DFT-r2SCAN run on Al4AsP3 (P-43m) finished: volume = 21.0 Å³ per atom
SevenNet-0 (machine-learned potential) run on Hg1 N2 Ti1 (P3m1) finished: volume = 14.9 Å³ per atom
DFT-r2SCAN run on SnGeTe2 (Cm) finished: volume = 30.4 Å³ per atom
PBE+D3(BJ) run on Bi2Te3-type In2Te3 finished: volume = 30.0 Å³ per atom [experiment: In2Te3 (F-43m): volume = 35.18 Å³/atom (diffraction)]
DFT-r2SCAN run on zinc-blende GaP (F-43m) finished: volume = 20.2 Å³ per atom [experiment: volume = 20.24 Å³/atom (diffraction)]
DFT-PBEsol run on TiWO4 (Pc) finished: volume = 9.9 Å³ per atom
DFT-r2SCAN run on D03 Mn3Si (remark: doubtful) finished: volume = 10.8 Å³ per atom [experiment: volume = 11.71 Å³/atom (diffraction)]
PET-OMat-S (machine-learned potential) run on ordered In0.4Ga0.6P (R3m) finished: volume = 23.1 Å³ per atom
DFT-PBEsol run on Ga2PAs (P3m1) finished: volume = 21.3 Å³ per atom
DFT-PBE run on As1 In4 P1 Sb2 (Pm) finished: volume = 32.0 Å³ per atom
DFT-PBEsol run on Co2 Si2 Zr1 (I4/mmm) finished: volume = 13.2 Å³ per atom
CHGNet 0.3.0 (machine-learned potential) run on Pb4SnSeTe4 (Imm2) finished: volume = 33.9 Å³ per atom